Simulation summary

When Ba3Zn2P4 (space group C2/m) is calculated with SevenNet-l3i5 (machine-learned potential), the bulk modulus is 40 GPa.
When Sc2CdS4 thiospinel is calculated with DFT-PBEsol (remark: doubtful), the static dielectric constant is 16.6.
When a (11-20)-oriented surface of Cs4ZnAs2 (space group R-3m) (15.4 Å film) is calculated with DFT-PBEsol, the electron affinity is 1.93 eV.
When a (100)-oriented surface of Au2Zn3 (space group Fdd2) (4.6 Å film) is calculated with r2SCAN+D4, the surface energy is 0.92 J/m².
When a (110)-oriented surface of Ag2Cu3Al8 (space group Cmmm) (20.5 Å film) is calculated with AM05, the density of states within about 0.2 eV of the Fermi level is 0.277 states/eV per atom.
We ran DFT (LDA) on a two-dimensional (2D) nanosheet of BiSBr (bismuth sulfide bromide) (space group P2_1/m) (3 layers) and found that its electron affinity is 5.60 eV.
When a (010)-oriented surface of ZrTiN (space group C2/m) (6.3 Å film) is calculated with r2SCAN+rVV10, the surface energy is 2.58 J/m².
When the (001) surface of rutile VO2 (space group P42/mnm) (4.2 Å film) is calculated with DFT-r2SCAN, the electron affinity is 5.04 eV.
When TiCo2Al3 (space group P4/mmm) is calculated with MACE-MPA-0 (machine-learned potential), the volume is 13.1 Å³ per atom.
When a (110)-oriented surface of Gd2OS2 (space group P2_1/c) (10.6 Å film) is calculated with DFT-HSE06, the ionization energy is 5.24 eV.
When Ti4AgGa3 (space group P4/mmm) is calculated with SCAN+rVV10, the theoretical band gap is 0.00 eV.
We ran OFR2 on MnFeB2 (space group Pmc2_1) and found that its magnetic moment is 0.81 μB per atom. In the lab, MnFeB2 (alloy, Pnma) shows a saturation moment per atom of 0.6816 μB (magnetometry).